formula, symmetry, system, lab value, theory, remark, result
NbAu3Te4, "P-43m, #215", -, -, r²SCAN, -, crystallographic density Dx 8.013 g/cc; mean NN distance 2.719 Å; lattice constant a 6.278 Å; mean Au-site bond distance (CN = 4) 2.719 Å
BeHg5Se4Te2, P3m1, -, -, r²SCAN, -, atomic volume 29.5 Å3/atom
Sc3Pd2Mg3Si, P-62m, -, -, HSE06, without LO-TO splitting, maximum zone-center phonon frequency (no LO-TO splitting) 344 cm^-1
GaAlPSb, P3m1, -, -, HISS+SOC, -, calculated E_gap 0.94 eV
PbNi2Sc, "Fm-3m, #225", -, -, SevenNet-l3i5 (machine-learned potential), -, atomic volume 15.8 Å3/atom
Al2GaN3, "P-3m1, #164", +1.2% shear deformation between [0001] and [1-100], "Al2GaN3 (alloy, P63mc): band gap 4.87 eV (film, optical transmittance and reflectance)", DD-r2SCANH, -, calculated minimum direct band gap 6.042 eV
AlMn2Fe2, "R-3m, #166", -, -, PET-OMat-S (machine-learned potential), -, lowest optical phonon frequency at Γ (imaginary shown as negative) 208.4 cm^-1
gamma′-GaSe, R-3m, -, GaSe (layered): band gap 2.05 eV, HSE06+D3, -, calculated E_gap 1.75 eV
emplectite (BiCuS2), -, uniaxially strained by -0.8% along [001], -, r²SCAN, -, E(ε) − E(0) 0.236 meV atom⁻¹; uniaxial stress (tension positive) -0.425 GPa
Cu3Au-type InPt3, -, -, -, vdW-DF3-opt1, without LO-TO splitting, maximum zone-center phonon frequency (no LO-TO splitting) 181 cm^-1
Al2Cu2NiRhTa2, "P-4m2, #115", -, -, GGA-PBEsol, -, lowest optical phonon frequency at Γ (imaginary shown as negative) 50.08 cm^-1; phonon-limited basal-plane resistivity at room temperature 51.94 micro-ohm cm; c-axis electron-phonon resistivity at room temperature 59.12 micro-ohm cm; λ 0.448; electron mean free path at room temperature 4.035 nm
HfZrS3Te, P3m1, "+1.5% biaxial strain in the (0001) plane, other dimensions held", -, optB86b-vdW, -, D(E) averaged from about 0.2 eV below to about 0.2 eV above EF 0.233 states/eV per atom; E(ε) − E(0) 3.649 meV atom⁻¹; average in-plane stress (tensile positive) 1.772 GPa
PdYP, "P63/mmc, #194", -, -, GGA-PBEsol, doubtful, D(E) averaged from about 0.2 eV below to about 0.2 eV above EF 0.374 states/eV per atom
ordered Sn0.125Si0.875, "P-4m2, #115", biaxially strained by +0.5% in the (001) plane, -, rVV10, -, E(ε) − E(0) 0.466 meV atom⁻¹; average in-plane stress (tensile positive) 0.709 GPa
CuKS, "Pnma, #62", -, -, SCAN+rVV10, doubtful: it includes the strain energy of another functional's geometry, E_f -0.87 eV/atom
As5P3, "P3m1, #156", -, -, r2SCAN+D3(BJ), -, lattice constant a 6.948 Å; c-axis length 4.443 Å; crystallographic density Dx 4.179 g/cc; mean NN distance 2.381 Å; shortest As nearest-neighbour distance 2.366 Å; maximum first-shell bond length around arsenic 2.468 Å